First-principles data

[r2SCAN+U] pyrophanite (manganese titanate): net magnetic moment μ = 0.00 Bohr magnetons per atom
[DFT (r2SCAN)] Pt7AsS13 [P2/m]: mean atomic volume = 20.3 Å^3/atom
[DFT (r2SCAN)] thallium metaphosphate [P4̄2₁c], (1 0 1)-oriented surface: surface energy per unit area = 0.20 J/m²
[DFT (r2SCAN)] ordered ScTe₀.₅Se₀.₅ [R3m]: net magnetic moment μ = 0.00 Bohr magnetons per atom
[r2SCAN+rVV10] AgTe₃ [Im3̄m], (2 1 1)-oriented surface: surface energy per unit area = 0.42 J/m²
[r2SCAN+rVV10] ordered Sn₀.₅Ge₀.₅Se [R3m], temperature: 300: c-axis lattice thermal conductivity at 300 K from the Boltzmann transport equation with r2SCAN = 1.01 W/(m K)
[Boltzmann equation in PET-MAD, on a structure that the potential relaxed and DFT didn't] AlNiTiLi [F4̄3m], temperature: 300: average lattice thermal conductivity at 300 K from the Boltzmann transport equation with a machine-learned potential = 11.99 W/(m K), largest principal value of the lattice thermal conductivity tensor at 300 K (machine learning interatomic potential, phonon BTE) = 11.99 W/(m K), lattice contribution to the thermal conductivity at 300 K, minimized over direction (Boltzmann equation, ML interatomic potential) = 11.99 W/(m K), κ_L,max/κ_L,min at 300 K (MLIP, BTE) = 1.00, orientation-averaged phonon thermal conductivity at 300 K excluding phonon-isotope scattering (BTE with MLIP force constants) = 12.59 W/(m K), mode-averaged relative phonon linewidth ⟨Γ/ω⟩ (MLFF + BTE, 300 K) = 0.99 %
[r2SCAN+U] V₃B₂O₆ [Pnnm], temperature: 300 (remark: without scattering by spins): lattice thermal conductivity along the most conductive direction at 300 K (BTE, r2SCAN+U) = 18.80 W/(m K), average lattice thermal conductivity of the isotopically pure crystal at 300 K (BTE, r2SCAN+U) = 16.99 W/(m K), κ_ph,a (300 K, r2SCAN+U BTE) = 16.62 W/(m K), b-axis κ_L at 300 K from the phonon BTE with r2SCAN+U = 18.80 W/(m K), κ_L along c at 300 K (r2SCAN+U, phonon BTE) = 15.14 W/(m K)
[Boltzmann equation in PET-MAD, on a structure that the potential relaxed and DFT didn't] garnet-type Mo₂Lu₃Li₃O₁₂, temperature: 300: relative weight of the Wigner coherence term in κ_lat at 300 K (BTE with an ML interatomic potential) = 45.78 %, 4ph share of the total scattering rate of heat-carrying phonons at 300 K (phonon BTE with an ML potential) = 7.9 %, phonon mean free path at 50% cumulative lattice thermal conductivity at 300 K (BTE, machine-learning potential) = 23.3 nm, a-axis lattice thermal conductivity at 300 K (BTE, machine-learned potential) = 2.04 W/(m K), κ_L along b at 300 K (BTE, MLIP) = 2.04 W/(m K), κ_L,c(300 K) from MLIP + phonon BTE = 2.04 W/(m K)
[DFT (r2SCAN)] LiPd2Cu2 [Amm2]: formation enthalpy = -0.23 eV atom⁻¹
[r2SCAN+rVV10] ZnNa₄P₂ [R3̄m]: mass per unit volume = 2.12 g cm⁻³, decomposition energy (negative if stable) = 19 meV atom⁻¹, E_coh = 2.39 eV atom⁻¹
[hybrid DFT (HSE06)] vanadium pentoxide [Pnma]: calculated direct band gap = 3.72 eV [experiment: V2O5 (Pmmn): smallest direct gap = 2.3 eV (powder, diffuse reflectance)]